According to DFT (r2SCAN), Pt2Au4GaSn5 (space group P1) (middle pair) has a minimum distance between the two gallium atoms of 4.062 Å.
At the hybrid DFT (HSE06) level, a neutral lead vacancy defect (VPb) (site 2 of 2) in Pb2HfTiO6 (space group Cm) (30-atom cell) shows a calculated largest eigenvalue gap in the neighborhood of the Fermi level of 3.874 eV and a calculated E_gap (HOMO-LUMO) of 0.000 eV.
At the DFT (PBEsol) level, a neutral copper vacancy defect (VCu) (site 2 of 5) in LaCu10In (space group Pmmm) (24-atom cell, from the pure elements) shows an E_form of 1.40 eV.
At the DFT (r2SCAN) level, Pb5CdS6(100) surface (space group C2/m) (10.1 Å film) shows an electron affinity of 4.37 eV.
According to hybrid DFT (HSE06), a manganese dopant on a chromium site (MnCr) in CrN (space group I4/mmm) (1 in 16) (remark: doubtful: the k-mesh, or the interpolation on it, may be too coarse) has a calculated E_gap (HOMO-LUMO) of 0.000 eV.
At the DFT (PBEsol) level, Ni10AlGaAs2 (space group I4/mmm) shows a calculated band gap of 0.00 eV.
At the hybrid DFT (HSE06) level, Li4SnPbS4Se2 (space group Cm) shows a mass density of 3.723 g cm⁻³, an average distance from each atom to its closest neighbor of 2.434 Å, a cell length a of 7.033 Å, a cell length b of 12.23 Å, a cell length c of 6.637 Å and an angle between the a and c axes of the conventional cell of 90.13 °.
According to HISS, Mg2HfGa5(100) surface (space group I4/mmm) (8.0 Å film) has a work function Φ of 4.20 eV.
According to DFT (PBEsol), the (001) surface of YbFe4Ge2 (space group P42/mnm) (9.4 Å film) has a spin polarization near the Fermi level of -42.15 % and a largest atomic spin magnetic moment of 2.224 μB.
According to DFT (r2SCAN), Zr3NO (space group R-3) has a cell length a of 5.641 Å, a cell length c of 15.70 Å, a mass density of 6.993 g cm⁻³, an average distance from each atom to its closest neighbor of 2.251 Å and a minimum nearest-neighbour distance of 2.243 Å.
According to hybrid DFT (HSE06), Sn2SiGe2 (space group C2/m) has a calculated band gap of 0.00 eV.
At the MS0 level, RbSnCl3(010) surface (space group Amm2) (11.4 Å film) (remark: doubtful: the cells may differ in a second way, such as a distortion that only some of them made, so their differences needn't come from the stated change) shows an electron affinity of 2.90 eV.
According to PET-OMAD-S (machine-learned potential), AuSn3Sb (space group P2_1/c) has a volume of 26.6 A^3/atom.
According to RS-DDH, neutral interstitial cadmium (Cd_{i}) in BaCdOSe (space group P6_3mc) (32-atom cell) has a calculated E_gap (HOMO-LUMO) of 1.469 eV.
At the PBEsol+SOC level, Fe4RuCo4Ni (space group Pm) (remark: doubtful: the cell and its end members may not have kept one structure) shows a mixing energy relative to Fe5Co4Ni and Ru5Co4Ni in the P4/m structure of 27.44 meV atom⁻¹.
According to r2SCAN+rVV10, a zirconium dopant on a niobium site (ZrNb) in half-Heusler NbCoGe (1 in 8) has an energy of substitution of 0.13 eV.
According to DFT (PBEsol), CeTiGe(100) surface (space group P4/nmm) (8.0 Å film) has a calculated band gap of 0.00 eV. As measured, bulk CeTiGe (P4/nmm) has a band gap of 0 eV (a metal, no gap).
According to DFT-LDA, Pt substituting for In in In2Si2O7 (space group Fd-3m) (1 in 8) (remark: doubtful: it includes the strain energy of another functional's geometry) has an energy of substitution of 4.49 eV.
According to rMS-RPBEl, Sc2Pd2Sn(0001) surface (space group R-3m) (4.9 Å film) has a work function Φ of 2.77 eV.
According to DFT (PBEsol), ZnCd2In3P3Se3 (space group Cm) has an average electron effective mass of 0.05 m_0.
According to DFT (r2SCAN), Mg3PdZn(001) surface (space group C2/m) (11.3 Å film) has an average distance from each atom to its closest neighbor of 2.630 Å, a film thickness (nucleus to nucleus) of 9.432 Å and a minimum nearest-neighbour distance of 2.550 Å.
At the hybrid DFT (HSE06) level, a (100) thin film of K2CdSiTe4 (about 13 Å thick (on the ordered crystal's own axes), with S for the outermost Te) shows a calculated band gap of 2.50 eV.
At the DFT (r2SCAN) level, a tellurium dopant on a sulfur site (TeS) (next to 2 Ag and 2 As) in Ag2AsS3 (space group Cm) (1 in 15) shows a cell length a of 7.022 Å, a cell length b of 11.56 Å, a cell length c of 4.439 Å and a volumetric strain based on volume per atom of 2.489 %.
At the r2SCAN-L level, YScGe2O7 (space group C2) shows a calculated largest eigenvalue gap in the neighborhood of the Fermi level of 4.446 eV and a calculated E_gap (HOMO-LUMO) of 4.446 eV.
According to vdW-DF2, 3R-CuGaO2(10-10) surface (6.9 Å film) has a work function Φ of 6.07 eV.
According to r2SCAN+rVV10, a rhenium dopant on a nickel site (ReNi) in hexagonal perovskite BaNiO3 (1 in 6) has an energy of substitution of -2.37 eV.
At the vdW-DF2 level, the (100) surface of CaAu2Al (space group Pnma) (7.5 Å film) shows a work function Φ of 4.46 eV.
At the DFT (r2SCAN) level, Mn2CrGeN(100) surface (space group I4/mcm) (10.3 Å film) (remark: doubtful) shows a surface formation energy of 1.14 J m⁻².
At the hybrid DFT (HSE06) level, a lead dopant on a chromium site (PbCr) (next to 2 Br and 4 Te) in a sheet of Cr2Te2BrI (1 in 12) shows a DOS near EF (about ±0.4 eV) of 0.143 states/eV per atom, a spin polarization near the Fermi level of 17.40 %, a M_tot per cell of 33.31 μB and a largest atomic spin magnetic moment of 3.398 μB.
According to DFT (PBEsol), a tungsten dopant on a manganese site (WMn) in PtMn (space group P4/mmm) (1 in 16) (remark: not the ground state) has a cell length a of 2.807 Å, a cell length c of 3.625 Å, a mean dopant-site bond length (CN = 12) of 2.712 Å and a volumetric strain based on volume per atom of -0.882 %.
At the hybrid DFT (HSE06) level, CoPt3Ni2(010) surface (space group C2/m) (8.0 Å film) shows a work function Φ of 4.47 eV.
According to DFT (PBEsol), a neutral Si vacancy (next to 1 Ni, 3 Si and 3 Ti) in TiNi2Si6 (space group P-3m1) (36-atom cell, from the pure elements) has an E_form of 1.34 eV.